DFT results

| Formula | Space group | System | Functional | Remark | Result | measured |
|---|---|---|---|---|---|---|
| wurtzite SeZn(11-20) surface | - | 6.1 Å thick layer | PBEsol+D3(BJ) | - | valence band maximum below the vacuum level 5.94 eV | SeZn (phase not stated): ionisation energy = 6.82 eV (photothreshold) |
| fcc Al(111) surface | - | 14.0 Å thick layer | EAM (force field) | - | surface energy per unit area 0.87 J m-2 | Al (fcc, Fm-3m): mean surface energy = 1.169 J/m² (polycrystal, ultrasonic measurement) |
| Cd2AsCl | R3m | (11-20) surface, 6.6 Å film | PBEsol | - | surface energy per unit area 0.19 J m-2 | - |
| HfSi2Ti | - | (010) film, thickness t ≈ 10 Å (ordered-cell indices), Nb substitution at the outermost Hf sites | PBE | - | theoretical bandgap 0.00 eV | - |
| CuAu-ordered AlGaN2 | - | Ge(N), site fraction 1/16 | r²SCAN+D3(BJ) | - | theoretical widest DOS gap near the Fermi level E_F 0.774 eV; theoretical gap between the highest occupied and lowest unoccupied levels 0.286 eV | - |
| ZrTiO4 | I-4m2 | (100) surface, 7.8 Å film | PBE | - | theoretical bandgap 2.96 eV | bulk ZrTiO4 (alloy, Pbcn): band gap = 3.65 eV (diffuse reflectance at room temperature) |
| Ag2BaS2 | P-3m1 | - | RPBE | - | theoretical widest DOS gap near the Fermi level E_F 1.073 eV; theoretical gap between the highest occupied and lowest unoccupied levels 1.073 eV | - |
| Zn2PI | - | S substituting for P in a sheet, 1 in 9 | PBE | doubtful | E_vac − E_CBM 3.58 eV | - |
| CaGeO5Sn | C2/c | - | PBEsol | doubtful | m_h* (harmonic average over directions) 2.475 mₑ | - |
| BiIn(110) surface | F-43m | 4.8 Å thick layer | RPBE | - | valence band maximum below the vacuum level 4.31 eV | - |
| CGeSi2 | Pmm2 | P(Si) (next to 4 Ge), doped with 12.5% phosphorus | revTPSS | - | near-Fermi-level density of states (DOS, window half-width ≈ 0.4 eV) 0.208 states/eV per atom | - |
| Zr6CN5 | P-3m1 | - | r2SCAN | - | a-axis lattice constant 3.263 angstrom; c 15.95 angstrom | - |
| GeMn3 | Pm-3m | - | PET-OMat-S (machine-learned potential) | - | volume per atom 12.2 Å3/atom | - |
| Si2N2O | Cmc21 | neutral Si vacancy, 30-atom cell, from the pure elements | PBEsol | - | formation energy E_f 13.29 eV | - |
| Ga3AlP2As2 | Pmm2 | - | PBE | - | a-axis lattice constant 3.978 angstrom; unit cell dimension b 3.979 angstrom; c 11.23 angstrom | - |
| GeSiTi | Fdd2 | - | PBE | doubtful: it includes the strain energy of another functional's geometry | ΔE_f -0.42 eV atom⁻¹ | - |
| HfN5Ti2Zr2 | C2/m | - | LDA | - | near-Fermi-level density of states (DOS, window half-width ≈ 0.4 eV) 0.375 states/eV per atom | - |
| CsFeSe2 | Immm | - | LDA | doubtful: the average over energy may be far from the value at the Fermi level itself, and can even change the other way | DOS spin polarization near E_F 26.91 % | - |
| HfO4V | P21/c | - | r2SCAN | doubtful: it includes the strain energy of another functional's geometry | ΔE_f -3.11 eV atom⁻¹ | - |
| N2VW(100) surface | Imm2 | 8.4 Å thick layer | BLYP | - | theoretical bandgap 0.00 eV | - |
| Cd4SSeTe2 | R3m | (11-20) surface, 8.8 Å film | HSE06 | - | theoretical bandgap 2.18 eV | - |
| SiS2-type BeBr2 | - | neutral v(Br), 30-atom simulation cell | PBE+D3(BJ) | - | net spin magnetic moment per cell 1 Bohr magnetons; maximum spin magnetic moment on a single atom 0.144 Bohr magnetons | - |
| ZnGeP2 | P-4m2 | Si substituting for P, 1 in 16 | PW91 | doubtful: it includes the strain energy of another functional's geometry | ΔE_sub 1.25 eV | - |
| LuO7Si2Y | C2 | neutral v(Si), 33-atom simulation cell | r2SCAN | - | net spin magnetic moment per cell 4 Bohr magnetons; maximum spin magnetic moment on a single atom 0.893 Bohr magnetons | - |